* IrMoO5 (Amm2, No. 38), (001) biaxial strain, ε = +1.2%: DFT-r2SCAN a-axis lattice constant 3.808 Å, b-axis length 3.969 Å, c 12.33 Å, calculated density 6.564 g cm⁻³, average nearest-neighbor distance 1.900 Å, shortest Ir nearest-neighbour distance 1.904 Å
* TaNb (P4/nmm), -3% biaxial strain in the (001) plane: DFT-PBE a-axis lattice constant 3.214 Å, c 13.74 Å, calculated density 12.82 g cm⁻³, average nearest-neighbor distance 2.845 Å, shortest Ta nearest-neighbour distance 2.848 Å, longest center-to-vertex distance in the Ta coordination polyhedron 2.858 Å
* YZn3PAs2 (P-6m2, No. 187), (11-20) biaxial strain, ε = +0.75%: DFT (LDA) a-axis lattice constant 4.408 Å, c 10.37 Å, calculated density 4.466 g cm⁻³, average nearest-neighbor distance 2.378 Å, shortest Zn nearest-neighbour distance 2.277 Å, longest center-to-vertex distance in the Zn coordination polyhedron 2.592 Å
* RuCo (P3m1, No. 156): DFT-PBEsol a-axis lattice constant 2.616 Å, c 20.21 Å, calculated density 11.09 g cm⁻³, average nearest-neighbor distance 2.494 Å, minimum Ru–neighbor distance d_min 2.515 Å
* GeSi11 (R3, No. 146): DFT (LDA) a-axis lattice constant 6.603 Å, c 18.92 Å, calculated density 2.660 g cm⁻³, average nearest-neighbor distance 2.336 Å
* TiMo3S8 (P-6m2, No. 187), (0001) biaxial strain, ε = -2%: r²SCAN+D3(BJ) a-axis lattice constant 3.140 Å, c 24.64 Å, calculated density 4.673 g cm⁻³, average nearest-neighbor distance 2.390 Å, shortest Mo nearest-neighbour distance 2.393 Å, longest center-to-vertex distance in the Mo coordination polyhedron 2.394 Å
* zinc hexafluorostannate (ZnSnF6) (Pm, No. 6), (100) biaxial strain, ε = -1%: PBE+D3(BJ) a-axis lattice constant 4.193 Å, b-axis length 5.608 Å, c 4.888 Å, calculated density 4.716 g cm⁻³, average nearest-neighbor distance 1.949 Å, shortest Sn nearest-neighbour distance 1.963 Å
* WMo3STe7 (Pm): r²SCAN+rVV10 a-axis lattice constant 6.197 Å, b-axis length 3.461 Å, c 14.12 Å, calculated density 7.665 g cm⁻³, average nearest-neighbor distance 2.685 Å, conventional-cell β 91.35 deg
* lead zirconate (PbZrO3) (Amm2, No. 38): DFT-r2SCAN a-axis lattice constant 4.138 Å, b-axis length 5.895 Å, c 6.022 Å, calculated density 7.832 g cm⁻³, average nearest-neighbor distance 2.101 Å, shortest Zr nearest-neighbour distance 2.020 Å [expt.: a = 4.134, b = 5.89, c = 5.897 Å (diffraction, on the paper's own axes); PbZrO3 (Pbam): density = 8.3 g/cm³]
* Ti2NbN3 (I4/mmm, No. 139), (001) biaxial strain, ε = -1.2%: DFT-PBEsol a-axis lattice constant 2.987 Å, c 12.84 Å, calculated density 6.684 g cm⁻³, average nearest-neighbor distance 2.090 Å, shortest Nb nearest-neighbour distance 2.112 Å, longest center-to-vertex distance in the Nb coordination polyhedron 2.177 Å
* La2NiZnSb4 (P-4m2), at 4 GPa: DFT-PBEsol a-axis lattice constant 4.264 Å, c 10.07 Å, calculated density 8.057 g cm⁻³, average nearest-neighbor distance 2.862 Å, shortest Sb nearest-neighbour distance 2.631 Å, longest center-to-vertex distance in the Sb coordination polyhedron 3.300 Å
* TaNbO4 (Cmmm, No. 65): DFT-PBE a-axis lattice constant 7.029 Å, b-axis length 7.036 Å, c 2.913 Å, calculated density 7.789 g cm⁻³, average nearest-neighbor distance 2.031 Å
* Au3CuSn4 (P2/m), -3% uniaxial strain along [001]: DFT-r2SCAN a-axis lattice constant 5.485 Å, b-axis length 4.400 Å, c 7.218 Å, calculated density 10.77 g cm⁻³, average nearest-neighbor distance 2.746 Å, shortest Au nearest-neighbour distance 2.742 Å
* KGe3P3 (Pmc2_1, No. 26): DFT (LDA) a-axis lattice constant 3.613 Å, b-axis length 8.916 Å, c 10.39 Å, calculated density 3.470 g cm⁻³, average nearest-neighbor distance 2.453 Å, shortest Ge nearest-neighbour distance 2.307 Å
* InAlTe2 (R-3m, No. 166), uniaxial strain ε = +1.2% along [11-20]: DFT-PBE a-axis lattice constant 4.160 Å, c 23.30 Å, calculated density 5.619 g cm⁻³, average nearest-neighbor distance 2.976 Å, shortest Al nearest-neighbour distance 2.848 Å, longest center-to-vertex distance in the Al coordination polyhedron 2.871 Å
* Pd2Ni2SeSTe2 (P3m1): DFT-PBE a-axis lattice constant 3.903 Å, c 11.08 Å, calculated density 7.913 g cm⁻³, average nearest-neighbor distance 2.578 Å
* A15 Nb3Si (Pm-3n, No. 223), at 8 GPa: DFT-r2SCAN a-axis lattice constant 5.029 Å, calculated density 8.013 g cm⁻³, average nearest-neighbor distance 2.589 Å, shortest Nb nearest-neighbour distance 2.514 Å, longest center-to-vertex distance in the Nb coordination polyhedron 3.079 Å, change in cell volume -3.863 % [expt.: Nb3Si (Pm-3n) at ambient pressure: a = 5.091 Å (X-ray diffraction); Nb3Si (Ti3P type, P42/n) at ambient pressure: density = 7.53 g/cm³]
* In4Al2As3Sb3 (P3m1, No. 156): DFT-PBEsol a-axis lattice constant 4.376 Å, c 21.41 Å, calculated density 5.159 g cm⁻³, average nearest-neighbor distance 2.630 Å
* CoCu5Sn6 (P-3m1, No. 164), uniaxial strain ε = -1% along [1-100]: DFT-PBE a-axis lattice constant 4.109 Å, c 15.35 Å, calculated density 7.996 g cm⁻³, average nearest-neighbor distance 2.613 Å, shortest Co nearest-neighbour distance 2.519 Å, longest center-to-vertex distance in the Co coordination polyhedron 2.643 Å
* Pt2GeSi (Pmc2_1, No. 26): DFT (LDA) a-axis lattice constant 3.616 Å, b-axis length 11.92 Å, c 5.647 Å, calculated density 13.40 g cm⁻³, average nearest-neighbor distance 2.432 Å, shortest Si nearest-neighbour distance 2.401 Å
* MgZn4CdO6 (C2, No. 5): DFT-PBEsol a-axis lattice constant 10.37 Å, b-axis length 4.633 Å, c 6.573 Å, calculated density 5.476 g cm⁻³, average nearest-neighbor distance 1.988 Å, conventional-cell β 108.3 deg
* VSnS2Se2, sheet, -1.5% uniaxial strain in its plane, at right angles to a shortest lattice vector: DFT-PBE a-axis lattice constant 3.487 Å, b-axis length 6.414 Å, average nearest-neighbor distance 2.478 Å, thickness t measured between outermost atomic centres 3.275 Å, shortest S nearest-neighbour distance 2.409 Å, longest center-to-vertex distance in the S coordination polyhedron 2.601 Å
* Ga6Al2PAs7 (P3m1, No. 156): DFT-PBEsol a-axis lattice constant 3.977 Å, c 26.19 Å, calculated density 4.757 g cm⁻³, average nearest-neighbor distance 2.434 Å
* 2H-copper aluminum oxide (P6_3/mmc, No. 194): DFT-PBEsol a-axis lattice constant 2.851 Å, c 11.29 Å, calculated density 5.124 g cm⁻³, average nearest-neighbor distance 1.869 Å, shortest Cu nearest-neighbour distance 1.856 Å, longest center-to-vertex distance in the Cu coordination polyhedron 1.856 Å [expt.: a = 2.858, c = 11.293 Å (diffraction); CuAlO2 (rhombohedral, R-3m): density = 5.104 g/cm³ (X-ray)]